Q: What does MS-PBEl give for AgInSTe (No. 160)?
A: The DOS near E$_F$ (about ±0.4 eV) is 0.315 states/eV per atom.

Task: estimate the rMS-RPBEl result for Sc$_4$SbAsS$_2$ (No. 166) (2/2 superlattice).
Answer: DOS near E$_F$ (about ±0.4 eV) 0.399 states/eV per atom

Q: What does N12-SX give for Rb$_2$CuAuC$_4$ (rubidium copper gold carbide) (No. 123) (2/2 superlattice)?
A: The 50th-percentile optical transition energy is 6.105 eV.

Q: What does rev-vdW-DF2 give for Zr2Ti2TeSSe6 (Pm) (2 + 2 superlattice)?
A: The atomic volume is 24 Å³/atom.

Q: What does PBEsol give for ordered Sn$_3$Te$_{0.5}$Se$_{0.5}$ (No. 47) (1/1 superlattice)?
A: The atomic volume is 28 Å³/atom.

Task: estimate the r2SCAN+D3(BJ) result for TaPtSe$_4$ (tantalum platinum selenide) (No. 164) (2/2 superlattice).
Answer: ρ 8.618 g/cm^3, average nearest-neighbor distance ⟨d$_{NN}$⟩ 2.552 Å, unit-cell edge length a 3.605 Å, lattice parameter c 23.69 Å, average bond length from Pt to its 6 closest atoms 2.490 Å and average bond length from Ta to its 6 closest atoms 2.614 Å

Task: estimate the r2SCAN result for Y2CS (R3m).
Answer: computed E$_{gap}$ 0.7 eV

Task: estimate the r2SCAN result for Zr3Pt2Ni (P21/m).
Answer: atomic volume 18 Å³/atom

Task: estimate the PBEsol+D3(BJ) result for rocksalt zinc monoxide (No. 225).
Answer: Hill shear modulus 76.92 GPa, E$_{VRH}$ 204.5 GPa, single-crystal elastic constant C11 287.8 GPa, single-crystal elastic constant C12 155.4 GPa, single-crystal elastic constant C44 85.01 GPa and Poisson's ratio (Voigt–Reuss–Hill average) 0.329
Experiment gives ZnO (P63mc) a shear modulus of 44.2 GPa and a Young's modulus of 123 GPa. Experiment gives ZnO (zincite, P63mc) a Poisson's ratio of 0.357.

Task: estimate the SevenNet-0 (machine-learned potential) result for C15 NbCo$_2$.
Answer: atomic volume 13 Å³/atom
In experiments on it, the volume is 12.95 Å³/atom (diffraction).

Q: What does HSE12 give for ZnSnAsP (No. 24) (1/1 superlattice)?
A: The computed E$_{gap}$ is 1.4 eV.

Q: What does r2SCAN give for ordered AlSb$_{0.5}$As$_{0.5}$ (No. 187) (3/3 superlattice)?
A: The bulk elastic modulus is 76 GPa.

Task: estimate the PBEsol result for intermetallic MgPbBi$_2$ (No. 123).
Answer: computed E$_{gap}$ 0.0 eV

Q: What does PBEsol give for intermetallic TiGaRuIr (No. 216) (1/1 superlattice)?
A: The S-wave velocity of the polycrystalline material is 3.205 km s⁻¹ and the Debye temperature from elastic wave velocities is 443.3 K.

Q: What does HSE06 give for ZrRu$_2$Ge$_2$ (zirconium ruthenium germanide) (No. 139)?
A: The atomic volume is 16 Å³/atom.

Task: estimate the LDA result for NiSiGe (No. 123) (2/2 superlattice).
Answer: DOS near E$_F$ (about ±0.4 eV) 0.305 states/eV per atom

Q: What does PET-OMat-S (machine-learned potential) give for intermetallic HfNiCuAl (No. 164)?
A: The formation energy from the elements is -0.5 eV/atom.

Task: estimate the r2SCAN+D3(BJ) result for a two-dimensional structure of HfSSe (180°-twisted bilayer, Se-on-S stacking).
Answer: unit-cell edge length a 3.685 Å, average nearest-neighbor distance ⟨d$_{NN}$⟩ 2.579 Å, geometric thickness (center to center of the outermost atoms) 9.606 Å and center-to-center interlayer distance 6.622 Å

Q: What does MACE-MPA-0 (machine-learned potential) give for intermetallic CoCu$_3$ (No. 139)?
A: The atomic volume is 12 Å³/atom.

Q: What does r2SCAN give for Ag$_2$ScInS$_4$ (silver scandium indium sulfide) (No. 82) (1/1 superlattice)?
A: The hole conductivity effective mass (directional harmonic mean) is 2.089 mₑ.

Task: estimate the WC result for Rb$_6$TeSe$_5$ (No. 157) (remark: doubtful: it includes the strain energy of another functional's geometry).
Answer: formation energy from the elements -1.0 eV/atom

Task: estimate the PBEsol result for Fe$_2$Co$_2$Al$_3$Si (iron cobalt aluminum silicide) (No. 123) (4/4 superlattice).
Answer: ρ 6.346 g/cm^3, average nearest-neighbor distance ⟨d$_{NN}$⟩ 2.406 Å, unit-cell edge length a 2.809 Å, lattice parameter c 22.46 Å, average bond length from Fe to its 8 closest atoms 2.433 Å and average bond length from Co to its 8 closest atoms 2.433 Å

Task: estimate the PBEsol result for CeAgOS (No. 129).
Answer: formation energy from the elements -1.9 eV/atom

Task: estimate the r2SCAN result for intermetallic NbPd$_2$Al (No. 194).
Answer: computed E$_{gap}$ 0.0 eV